Simulation summary

[GGA-PBEsol] Al3IrRh2 [P4/mmm]: elastic modulus C33 = 347.4 GPa, elastic modulus C44 = 124.9 GPa, orientationally averaged unscreened plasma frequency = 4.382 eV, Drude ħω_p (ab-plane component) = 4.404 eV, Drude plasma energy ħω_p along the c axis = 4.337 eV, (ρλ)_avg over directions = 20.32 10⁻¹⁶ Ω m²
[HSE] Ge2SnS4 [C2/m] (remark: doubtful: it relaxed to a cell whose proportions differ from the given one's by over 8%): cell volume per atom = 23 Å3/atom
[GGA-PBEsol] AuCa2B [R3m]: density of states within about 0.2 eV of the Fermi energy = 0.715 states/eV per atom, mean Fermi speed = 3.663 10⁵ m/s, G_H = 11.45 GPa, Young's modulus E in the Hill approximation = 30.35 GPa, elastic modulus C11 = 55.21 GPa, elastic modulus C12 = 15.95 GPa
[B1WC] Ga4B2As3Sb3 [P3m1], under biaxial strain of +1.5% in the (0001) plane: cell volume per atom = 23 Å3/atom
[revTPSS] Zn2Si [Fm-3m]: density of states within about 0.2 eV of the Fermi energy = 0.215 states/eV per atom, mean Fermi speed = 9.852 10⁵ m/s
[HSE06+BSE] scheelite strontium tungstate [I41/a]: ground-state direct-exciton binding energy = 1.814 eV, lowest optically allowed excitonic transition energy = 4.601 eV, refractive index at λ = 589 nm from the Bethe–Salpeter equation = 1.948 [expt.: refractive index 1.8897 (scheelite, single crystal, at 632.8 nm, in the basal plane, minimum deviation prism)]
[GGA-PBEsol] Co2NiGe2 [P3m1] (remark: without LO-TO splitting): maximum zone-center phonon frequency (no LO-TO splitting) = 352 cm^-1
[r²SCAN] Hf2Nb2CN3 [P-3m1]: D_calc = 10.94 g cm⁻³, average distance from each atom to its closest neighbor = 2.218 Å, length of lattice vector a = 3.081 Å, c-axis length = 11.02 Å, mean Nb-site bond distance (CN = 6) = 2.228 Å
[r²SCAN+rVV10] Al2GaCd2 [P2/m]: density of states within about 0.2 eV of the Fermi energy = 0.383 states/eV per atom
[GGA-PBEsol] Al2InPAs2 [Imm2], under an applied pressure of 2 GPa: cell volume per atom = 23 Å3/atom
[HSE] IrRh3 [Pm-3m]: formation energy per atom = 0.0 eV atom⁻¹
[PET-OMat-S (machine-learned potential)] GaIn4PAs4 [R3m], under biaxial strain of +3% in the (0001) plane: min. optical phonon freq. at Γ (imag. as negative) = 34.86 cm^-1
[optB88-vdW] wurtzite gallium phosphide: cell volume per atom = 21 Å3/atom [expt.: GaP (F-43m): volume 20.24 Å³/atom (diffraction)]
[r²SCAN+rVV10] Ti4AsPS4 [P2/m]: density of states within about 0.4 eV of the Fermi energy = 0.522 states/eV per atom
[PET-MAD-S 1.6 (machine-learned potential)] Al4GaInN3P3 [Cm]: longitudinal wave speed c_L in a polycrystal = 7.383 km/s, polycrystalline shear wave velocity = 4.143 km/s, Debye characteristic temperature from elastic data = 547.3 K
[DFT-LDA] Sn2HfSiO8 [I-4m2]: calculated bandgap energy = 2.6 eV